Task: estimate the r2SCAN meta-GGA result for Nb3V2CN4 (Amm2) (+3% biaxial strain in the (010) plane).
Answer: average DOS within approximately ±0.2 eV of the Fermi level 0.400 states/eV per atom, E(ε) − E(0) 37.76 meV per atom and average in-plane stress (tensile positive) 19.61 GPa

Task: estimate the DFT (PBEsol) result for Nb2CAs MAX phase (P63/mmc).
Answer: average DOS within approximately ±0.2 eV of the Fermi level 0.362 states/eV per atom

Q: What does DFT (PBE) give for CsMn2P2 (I4/mmm, tetragonal) ((110)-plane biaxial strain: -1.5%)?
A: The average DOS within approximately ±0.2 eV of the Fermi level is 0.649 states/eV per atom, the spin polarization around the Fermi energy is -66.97 %, the largest local magnetic moment (spin contribution) is 1.871 μ_B, the E(ε) − E(0) is 3.899 meV per atom and the average in-plane stress (tensile positive) is -1.890 GPa.
Measurements on unstrained CsMn2P2 (I4/mmm) find an ordered moment of 2.94 μB (for Mn, 3.5 K, neutron powder diffraction).

Q: What does DFT (PBEsol) give for hexagonal close-packed iridium ((11-20)-plane biaxial strain: +3%)?
A: The average DOS within approximately ±0.2 eV of the Fermi level is 1.318 states/eV per atom.

Task: estimate the DFT (PBEsol) result for Co3GeRuSi3 (R3, rhombohedral).
Answer: average DOS within approximately ±0.2 eV of the Fermi level 0.600 states/eV per atom, spin polarization around the Fermi energy -42.70 % and largest local magnetic moment (spin contribution) 0.273 μ_B

Q: What does r2SCAN meta-GGA give for Al8CaLa (Cmmm, orthorhombic)?
A: The average DOS within approximately ±0.2 eV of the Fermi level is 0.422 states/eV per atom.

Task: estimate the WC result for LaRu3Si2 (P6/mmm, hexagonal).
Answer: average DOS within approximately ±0.2 eV of the Fermi level 0.926 states/eV per atom

Task: estimate the DFT (PBEsol) result for CoOPdSe (R3m, rhombohedral).
Answer: average DOS within approximately ±0.2 eV of the Fermi level 0.729 states/eV per atom and average Fermi velocity 1.947 10⁵ m/s

Task: estimate the DFT (PBEsol) result for CNTi2 (R-3m, rhombohedral).
Answer: average DOS within approximately ±0.2 eV of the Fermi level 0.316 states/eV per atom and average Fermi velocity 6.244 10⁵ m/s

Task: estimate the WC result for CuO2Sn (P4mm, tetragonal) (remark: doubtful).
Answer: average DOS within approximately ±0.2 eV of the Fermi level 0.325 states/eV per atom

Q: What does AM05 give for BCGa (P-6m2, hexagonal)?
A: The average DOS within approximately ±0.2 eV of the Fermi level is 0.269 states/eV per atom and the average Fermi velocity is 7.541 10⁵ m/s.

Q: What does r2SCAN meta-GGA give for Nb2Ru3Co3 (P-4m2) (+1% uniaxial strain along [100])?
A: The average DOS within approximately ±0.2 eV of the Fermi level is 0.989 states/eV per atom, the E(ε) − E(0) is 0.696 meV per atom and the applied uniaxial stress (σ > 0 for tension) is 1.946 GPa.

Q: What does DFT (PBEsol) give for Al5Co2MnPtNi (Pm) (remark: doubtful)?
A: The average DOS within approximately ±0.2 eV of the Fermi level is 0.487 states/eV per atom.

Q: What does LDA (VWN) give for AgCuPtSn (F-43m, cubic)?
A: The average DOS within approximately ±0.2 eV of the Fermi level is 0.338 states/eV per atom and the average Fermi velocity is 9.725 10⁵ m/s.

Task: estimate the r2SCAN meta-GGA result for hcp elemental silver (P6_3/mmc, hexagonal) ((0001)-plane biaxial strain: -3%).
Answer: average DOS within approximately ±0.2 eV of the Fermi level 0.267 states/eV per atom, average Fermi velocity 14.38 10⁵ m/s and average in-plane stress (tensile positive) -5.772 GPa

Task: estimate the DFT (PBE) result for CaGe2Pd2 (I4/mmm, tetragonal) ((001)-plane biaxial strain: +1.5%).
Answer: average DOS within approximately ±0.2 eV of the Fermi level 0.536 states/eV per atom, E(ε) − E(0) 1.618 meV per atom and average in-plane stress (tensile positive) 1.076 GPa